| crystal | symmetry | case | functional | remark | result | measured |
|---|---|---|---|---|---|---|
| iron aluminum boride Fe2AlB2 | Pbam | - | DFT-r2SCAN | - | bulk elastic modulus 246 GPa | Fe2AlB2 (Cmmm): bulk modulus = 162.4 GPa (298 K, mechanical resonance) |
| yttrium titanium fluoride YTiF6 | P-1 | - | r2SCAN+U | the magnetic order is undecided | maximum atomic magnetic moment μ_max 0.73 μ_B; net magnetization 0.08 T; energy advantage of parallel spin alignment over the best alternative arrangement 0.0 meV per magnetic atom | - |
| Nb3VN4 | P63/mmc | - | DFT-r2SCAN | the magnetic order is undecided | maximum atomic magnetic moment μ_max 1.41 μ_B; net magnetization 0.00 T; magnitude of the spin polarisation P at the Fermi energy 0.00 % | - |
| Sr2RhO5 | Pna21 | (010) surface | DFT-r2SCAN | - | surface energy γ 0.62 J/m^2 | - |
| PH4Br | P4/nmm | - | derived from diffusion Monte Carlo on cohesion (with LDA's fixed nodes) and from the RPA on formation and cohesion (on r2SCAN's orbitals) | - | RPA underbinding in the cohesive energy 0.09 eV per atom | - |
| α-GaGeTe | - | - | r2SCAN+rVV10 | - | ΔEf -0.28 eV per atom | - |
| platinum germanide Pt4Ge5 | P21/m | - | DFT-r2SCAN | - | ΔEf -0.40 eV per atom | - |
| copper chromium oxide Cu2CrO5 | I41/a | - | DFT-r2SCAN | - | net spin moment 0.00 μ_B/atom | - |
| Ba-Cu-Ga compound Ba3Cu2Ga | P-3m1 | - | DFT-r2SCAN | the magnetic order is undecided | maximum atomic magnetic moment μ_max 0.03 μ_B; net magnetization 0.02 T; magnitude of the spin polarisation P at the Fermi energy 10 % | - |
| Nb6Mn6BeGeSi2As2 | P3 | - | DFT-r2SCAN | - | bulk elastic modulus 155 GPa | - |
| AlOsO4 | C2/m | - | DFT-r2SCAN | - | maximum atomic magnetic moment μ_max 0.84 μ_B; net magnetization 0.00 T; energy advantage of parallel spin alignment over the best alternative arrangement -99 meV per magnetic atom | - |
| InHfPSe6 | P21/m | - | r2SCAN+rVV10 | - | net spin moment 0.00 μ_B/atom | - |
| Ge2WO5 | Immm | - | DFT-r2SCAN | - | net spin moment 0.00 μ_B/atom | - |
| SrLa2O4 | I4/mmm | - | DFT-r2SCAN | - | ΔEf -2.97 eV per atom | - |
| PdAgGa2 | C2/m | - | DFT-r2SCAN | - | ΔEf -0.32 eV per atom | - |
| Mo-Ir-Al compound MoIrAl3 | Pm-3m | - | DFT-r2SCAN | - | ΔEf -0.51 eV per atom | - |